B3N3H6Cl6 (Pnma): theory against experiment

Volume: lab: 14.46 Å³/atom (diffraction) | calculated: r2SCAN+rVV10 13.8 Å³/atom
Density: lab: 1.87 g/cm³ (single crystal) | calculated: r2SCAN+rVV10 1.96 g/cm³